crystal & symmetry & system & theory & remark & result & measured \\
\hline
antifluorite Na$_2$Se & - & -2% [001] uniaxial strain & GW (G0W0 from PBE) & - & calculated band gap 3.47 eV & - \\
tetragonal Cu1 K1 Li2 O2 & I4mm, #107 & - & MS2 & doubtful: it includes the strain energy of another functional's geometry & formation energy -1.26 eV/atom & - \\
Bi2 Se2 Te1 & - & two-dimensional (2D) nanosheet, ε$_{biax}$ = +1% in plane & LDA & without LO-TO splitting & highest zone-center phonon 172 cm-1 & - \\
L12 TiRh$_3$ & - & in the HfRh$_3$ lattice & LAK & - & density of states within about 0.2 eV of the Fermi level 0.935 states/eV per atom; mean Fermi velocity 3.958 10⁵ m/s & - \\
LuScAl2O6 & I-42m & - & GGA-PBE & - & hole mass (harmonic mean over directions) 1.128 m_e & - \\
hexagonal Ag1 Al2 Sb1 Sn2 & P$\bar{6}$m2, #187 & under 3 GPa & LDA & doubtful & density of states within about 0.2 eV of the Fermi level 0.338 states/eV per atom & - \\
tetragonal Ba1 Mn1 Sb2 & I4/mmm, #139 & +2.4% biaxial strain parallel to (001), zero out-of-plane strain & GGA-PBE & not the ground state; doubtful & shortest distance from Mn to its first shell of neighbours 2.785 Å; longest distance from Mn to its first shell of neighbours 2.785 Å & - \\
MgSn3O4 & Cm & +2.4% uniaxial strain along [001], other dimensions held & PBE+D3(BJ) & without LO-TO splitting & highest zone-center phonon 553 cm-1 & - \\
GaAl2BN4 & Pmm2 & - & rev-vdW-DF2 & - & volume 13.7 Å³/atom & - \\
Fe3Pt2 & P4/mmm & - & GGA-PBE & - & density of states within about 0.2 eV of the Fermi level 0.714 states/eV per atom; spin polarisation near the Fermi level -41.42 %; largest spin moment on one atom 2.986 μB & - \\
cubic C1 Ga1 Sc3 & Pm$\bar{3}$m, #221 & - & RPBE & - & volume 18.5 Å³/atom & - \\
Pb2ZrTiO6 & I4/m & - & WC & - & hole mass (harmonic mean over directions) 0.750 m_e & - \\
orthorhombic O7 Te1 Zr4 & Pmm2, #25 & - & PW91 & doubtful: the gap is so narrow that the bands may be crossed or inverted & calculated smallest direct gap 0.221 eV & - \\
orthorhombic ordered In$_{0.5}$Ga$_{0.25}$Al$_{0.25}$As & Pmm2, #25 & in the In$_2$GaAlSb$_4$ lattice & MACE-MPA-0 (machine-learned potential) & without LO-TO splitting & highest zone-center phonon 236 cm-1 & - \\
monoclinic Cu1 La1 S2 & P2$_1$/c, #14 & uniaxial ε_[010] = +2%, ε$_⊥$ = 0 & GGA-PBEsol & - & electron effective mass 0.46 m_e & - \\
monoclinic Bi1 Sb1 Te3 & P2$_1$/m, #11 & - & PBEsol0 & - & calculated band gap 0.92 eV & - \\
Na2ZrWS4 & P-6m2 & +0.5% biaxial strain in the (11-20) plane & PET-OMAD-S (machine-learned potential) & - & volume 18.2 Å³/atom & - \\
tetragonal Co1 Hf1 Ni1 Si2 & I$\bar{4}$m2, #119 & applied [100]–[001] shear of +2.25% & PET-OMat-S (machine-learned potential) & - & energy relative to the unstrained cell 2.107 meV/atom; shear stress 2.204 GPa & - \\
cubic La1 P12 Ru4 & Im$\bar{3}$, #204 & biaxial ε$_∥$ = -1%, (001) plane & GGA-PBE & - & volume 15.5 Å³/atom & - \\
trigonal S3 Se1 Sn1 Ti1 & P3m1, #156 & biaxial ε$_∥$ = +2.4%, (0001) plane & MACE-MPA-0+D3(BJ) (machine-learned potential) & without LO-TO splitting & highest zone-center phonon 339 cm-1 & - \\
artroeite (H$_2$PbAlO$_2$F$_3$) & - & +2.4% biaxial strain parallel to (001), zero out-of-plane strain & HSE06@PBE & - & calculated smallest direct gap 6.051 eV & - \\
tetragonal Ba1 Nb1 O6 Pb1 Zr1 & P4/nmm, #129 & - & GGA-PBE & - & density of states within about 0.4 eV of the Fermi level 0.277 states/eV per atom & - \\
GeBi2Te4 & - & sheet, -1.6% biaxial strain in its plane & HSE06@PBE & doubtful & ionization potential 5.19 eV & - \\
B2 TiCo & Pm$\bar{3}$m, #221 & -2.25% [111] uniaxial strain & AM05 & doubtful & density of states within about 0.2 eV of the Fermi level 1.344 states/eV per atom; mean Fermi velocity 3.272 10⁵ m/s; energy relative to the unstrained cell 3.640 meV/atom; uniaxial stress, positive in tension -4.208 GPa & - \\
Cs2SnGeI6 & P4/m & - & GGA-PBE & doubtful: it includes the strain energy of another functional's geometry & formation energy -1.01 eV/atom & - \\
tetragonal Mn3 O16 Ru1 Sr8 & I4/mmm, #139 & - & r²SCAN & - & magnetic moment 0.46 μB/atom & - \\
monoclinic ordered Cd$_{0.6}$Hg$_{0.2}$Zn$_{0.2}$Te & Cm, #8 & - & GGA-PBEsol & - & bulk modulus 43 GPa & - \\
trigonal Al2 Ge1 O6 Zn1 & P$\bar{3}$m1, #164 & - & MACE-MPA-0+D3(BJ) (machine-learned potential) & - & formation energy -2.34 eV/atom & - \\
rhombohedral Ba2 Hf7 Se16 & R$\bar{3}$, #148 & - & SevenNet-l3i5+D3(BJ) (machine-learned potential) & - & shear modulus (Hill average) 24.81 GPa; Young's modulus (Hill average) 65.64 GPa; elastic constant C11 98.84 GPa; elastic constant C12 45.41 GPa; elastic constant C13 45.32 GPa; elastic constant C33 86.62 GPa & - \\
rhombohedral BaTiO$_3$ & - & - & rigid-ion Morse (force field) & doubtful & volume 12.8 Å³/atom & volume = 12.83 Å³/atom (diffraction) \\
GaAl3S6 & Cm & - & GGA-PBEsol & - & calculated smallest direct gap 1.738 eV & - \\
orthorhombic ordered Ga$_{0.5}$Al$_{0.5}$Sb$_{0.25}$P$_{0.25}$As$_{0.5}$ & Aem2, #39 & biaxial ε$_∥$ = -4.5%, (010) plane & WC & - & calculated band gap 0.00 eV & - \\